Calculated properties

[DFT (r2SCAN)] hexagonal Ti2Mn3Au in #194: formation energy = 0.00 eV atom⁻¹
[GAM] orthorhombic PdCoNi4 in #47: volume = 11.9 Å3/atom
[DFT (PBEsol)] rhombohedral Pb2Hf7O16 in #148, +3.6% [1-100]/[0001] shear strain: conduction-band effective mass = 0.76 m_0
[DFT (PBEsol)] tetragonal FePt2Ag in #123: density = 15.80 g cm⁻³, avg. NN distance rNN = 2.644 angstrom, lattice parameter a = 2.758 angstrom, unit-cell parameter c = 7.652 angstrom, mean distance between the platinum site and the 12 closest atoms = 2.743 angstrom
[HSE06+D3] triclinic C5H10N10O2 in #2: lattice parameter a = 7.294 angstrom, b-axis length = 7.932 angstrom, unit-cell parameter c = 10.18 angstrom, density = 1.434 g cm⁻³, avg. NN distance rNN = 1.130 angstrom, minimum first-shell distance around H = 1.031 angstrom; vs measured: a = 7.296, b = 7.97, c = 10.126 Å (single crystal, 100 K, single-crystal X-ray diffraction, on the paper's own axes)
[SevenNet-0 (machine-learned potential)] rhombohedral Pb2SnMgTe4 in #166 (remark: without LO-TO splitting): maximum zone-center phonon frequency (no LO-TO splitting) = 193 cm-1
[DFT (r2SCAN)] hexagonal MoP in #194 (remark: without LO-TO splitting): maximum zone-center phonon frequency (no LO-TO splitting) = 459 cm-1; vs measured: MoP (P-6m2): highest zone-centre phonon 409 cm⁻¹ (single crystal, Raman at room temperature)
[DFT (r2SCAN)] trigonal TiZr6Bi in #147: density = 7.386 g cm⁻³, avg. NN distance rNN = 2.866 angstrom, lattice parameter a = 7.968 angstrom, unit-cell parameter c = 9.864 angstrom
[MS2] TiAl3-type Pd3In in I4/mmm, -1% biaxial strain in the (001) plane: density of states N(E) averaged over approximately EF ± 0.2 eV = 0.494 states/eV per atom, mean Fermi speed = 5.459 10⁵ m/s
[DFT (PBEsol)] Re8Ge in I4/mmm: volume = 14.7 Å3/atom
[DFT (PBEsol)] trigonal TaNb2CN2 in #156: formation energy = -1.03 eV atom⁻¹
[DFT (PBEsol)] monoclinic Cs2InSb in #11, uniaxial strain ε = -0.5% along [010] (remark: doubtful: the gap is so narrow that the bands may be inverted): harmonic mean of the directional hole effective masses = 0.862 m_0
[r²SCAN+rVV10] rhombohedral CaSbS3 in #148 (remark: doubtful: it includes the strain energy of another functional's geometry): formation energy = -1.01 eV atom⁻¹
[r²SCAN+rVV10] rhombohedral Bi3SbTe6 in #166, pressure: 4 GPa: lattice parameter a = 4.273 angstrom, unit-cell parameter c = 119.5 angstrom, density = 7.985 g cm⁻³, avg. NN distance rNN = 3.039 angstrom, minimum first-shell distance around Bi = 3.021 angstrom, maximum first-shell Bi–neighbour separation r_max = 3.190 angstrom
[DFT-LDA] eta2-AlCu: density of states N(E) averaged over approximately EF ± 0.2 eV = 0.211 states/eV per atom
[r²SCAN+rVV10] trigonal Pb3Si5C6Ge2 in #156: volume = 15.9 Å3/atom